Comparing methods with experiment: C33

hcp Tl
- calculated, DFT-LDA: 67.3 GPa
- calculated, GGA-PBE: 48.75 GPa
- calculated, HSE06 hybrid DFT: 57.9 GPa
- expt.: 52.8 GPa (single crystal, 300 K, ultrasonic pulse-echo)
- expt.: 54.9 GPa (α-Tl, hcp)
- expt.: 52.91 GPa (alpha, hcp, single crystal, 295 K, adiabatic)

hcp Tm (P63/mmc)
- calculated, vdW-DF2: 88.2 GPa
- calculated, r2SCAN meta-GGA: 90 GPa
- calculated, GGA-PBEsol: 97.3 GPa
- expt.: 81.5 GPa (ultrasonic velocities at room temperature)

beta-GaS (P63/mmc)
- calculated, r2SCAN meta-GGA: 13.3 GPa
- calculated, HSEsol: 10.1 GPa
- calculated, PBE0: 2.1 GPa
- expt.: 35.8 GPa (β, single crystal, Brillouin scattering)
- expt.: 36 GPa

TlSe-type TlInSe2
- calculated, GGA-PBE: 67.9 GPa
- calculated, vdW-DF-cx: 79.8 GPa
- calculated, PBE0: 78.6 GPa
- expt.: 83.54 GPa (single crystal, ultrasonic pulse-echo overlap)